Calculated properties

Formula; Symmetry; Case; Method; Remark; Result; experiment
hexagonal Na3P; P6_3/mmc, hexagonal; on the lattice of Na3As; PBE0; -; calculated direct gap E_g,dir 1.550 eV; -
ThRu2Ge2; I4/mmm, tetragonal; +0.8% uniaxial strain along [110]; PBEsol; without LO-TO splitting; highest phonon wavenumber at q = 0 (without LO–TO splitting) 289 cm⁻¹; -
ordered GaTe0.5Se0.5; -; free-standing 2D crystal; HSE06; -; calculated VBM–CBM gap 1.99 eV; -
LaLuO3; P3m1, trigonal; at 4 GPa; SCAN; -; calculated VBM–CBM gap 4.52 eV; LaLuO3 (perovskite, Pnma) at ambient pressure: optical gap = 5.6 eV
CdHgZn3Te5; Cm, monoclinic; +3% uniaxial strain along [001], other dimensions held; PBEsol; -; electron effective mass 0.04 m_0; -
Sn2GeSeTe2; P3m1, trigonal; +1% biaxial strain in the (0001) plane; LDA; -; average volume per atom 27.8 A^3/atom; -
ordered Ga0.5Al1.5O3; R-3, rhombohedral; -; r²SCAN; -; formation energy from the elements -2.91 eV atom⁻¹; -
double perovskite Ba2FeMoO6; Fm-3m; at 4 GPa; PBE; -; magnetic moment per atom 0.40 μB/atom; Ba2FeMoO6 (Fm-3m) at ambient pressure: saturation moment per atom = 0.36 μB (powder, SQUID magnetometry)
MoTe2; -; sheet; PBE; -; E_vac − E_VBM 4.80 eV; -
Sc3Al2InN6; P31m; -; PET-OMat-S (machine-learned potential); -; lowest optical phonon frequency at Γ (imaginary shown as negative) 143.1 cm⁻¹; -
WMoS2Se2; Cm, monoclinic; -; PET-OMAD-S+D3(BJ) (machine-learned potential); -; average volume per atom 17.5 A^3/atom; -
Fe2CoNiB2; Pma2, orthorhombic; -; r2SCAN+rVV10; doubtful: it includes the strain energy of another functional's geometry; formation energy from the elements -0.20 eV atom⁻¹; -